DFT results

smithsonite (zinc carbonate), biaxial ε∥ = +3%, (10-10) plane; HSE06@PBE; computed smallest direct gap: 6.264 eV
trigonal Sn3SSe5 (space group P3m1); HSE06; computed smallest direct gap: 1.476 eV; vs measured: Sn3SSe5 (alloy, P-3m1): optical gap 1.41 eV (300 K, piezoreflectance)